{"compound": "Sn₂Pb₂S₃Se", "space_group": "No. 1", "method": "LAK", "computed widest band gap in the vicinity of the Fermi level [eV]": 0.231, "computed HOMO-LUMO energy gap ΔEHL [eV]": 0.231}
{"compound": "A15 triniobium germanide", "space_group": "No. 223", "system": "As_Ge defect, sublattice concentration 1/8", "method": "r2SCAN meta-GGA", "substitution energy [eV]": -0.40}
{"compound": "iridium", "system": "(001) face, 11.5-Å-thick slab", "experimental value": "work function 5.67 eV (fcc, single crystal, (001) face)", "method": "GGA-PBEsol", "E_vac − EF [eV]": 5.67}
{"compound": "GaS", "space_group": "P63mc", "system": "sheet, 2 layers", "experimental value": "GaS (beta-GaS, hexagonal layered, P63/mmc): band gap 2.44 eV (few layers, 10.3 nm, spectroscopic imaging ellipsometry)", "method": "HSE06@PBE", "computed VBM–CBM gap [eV]": 2.84}
{"compound": "Ru₂PbSrO₆", "space_group": "No. 121", "method": "GGA-PBEsol", "density of states within about 0.4 eV of the Fermi energy [states/eV per atom]": 0.601, "spin polarization around the Fermi energy [%]": -19.13, "largest single-site spin moment (m_max) [Bohr magnetons]": 0.785}
{"compound": "GST-124", "system": "2D sheet", "method": "LAK", "computed widest band gap in the vicinity of the Fermi level [eV]": 0.485, "computed HOMO-LUMO energy gap ΔEHL [eV]": 0.485}
{"compound": "Y2GaInN4", "space_group": "R-3m", "system": "(11-20) surface, 8.4 Å film", "method": "r2SCAN meta-GGA", "electron affinity [eV]": 2.74}
{"compound": "Ti₂Zr₃N₅", "space_group": "No. 12", "system": "(100) face, 10.6-Å-thick slab", "method": "GGA-PBE", "mean nearest-neighbour (NN) spacing [Å]": 2.118, "slab thickness between the outermost nuclei [Å]": 9.878, "minimum interatomic distance [Å]": 1.934}
{"compound": "beta-trigermanium tetranitride", "method": "PET-OMAD-S (machine-learned potential)", "volume [Å³/atom]": 12.4}
{"compound": "SrEuAsI", "space_group": "No. 160", "system": "(112̄0) face, 4.5-Å-thick slab", "method": "PET-OMat-S (machine-learned potential)", "surface formation energy [J/m2]": 0.48}
{"compound": "GaInHgTe₄", "space_group": "No. 82", "system": "Si_In defect, sublattice concentration 1/5", "method": "GGA-PBE", "computed widest band gap in the vicinity of the Fermi level [eV]": 0.556, "computed HOMO-LUMO energy gap ΔEHL [eV]": 0.000}
{"compound": "B1 aluminium nitride", "system": "C_N defect, sublattice concentration 1/27", "method": "DFT-LDA", "remark": "doubtful: the moment doesn't fit the electron count, so bands are partly filled on this k-mesh", "net magnetic moment of the simulation cell (spin only) [Bohr magnetons]": 0.778, "largest single-site spin moment (m_max) [Bohr magnetons]": 0.150}
{"compound": "Ag2In5", "space_group": "C2/m", "system": "neutral In vacancy (site 3 of 3), 28-atom cell", "method": "r2SCAN meta-GGA", "density of states within about 0.4 eV of the Fermi energy [states/eV per atom]": 0.360}
{"compound": "nickelous oxide", "space_group": "No. 166", "system": "N_O defect, sublattice concentration 1/14", "method": "GGA-PBEsol", "net magnetic moment of the simulation cell (spin only) [Bohr magnetons]": 0.956, "largest single-site spin moment (m_max) [Bohr magnetons]": 1.248}
{"compound": "PdPtGeSi", "space_group": "No. 26", "method": "SevenNet-l3i5 (machine-learned potential)", "bulk elastic modulus [GPa]": 139}
{"compound": "WTaC", "space_group": "No. 156", "method": "GGA-PBEsol", "E_form [eV atom⁻¹]": -0.38}